DFT results

Q: What does r²SCAN give for Mg3CuO4 (I4/mcm, no. 140)?
A: The volume is 9.3 Å^3/atom.

In experiments on NbBr4 (C2/m), the volume is 28.93 Å³/atom (298 K, diffraction).
Task: estimate the r2SCAN+rVV10 result for NbBr4 (Cc).
Answer: volume 28.2 Å^3/atom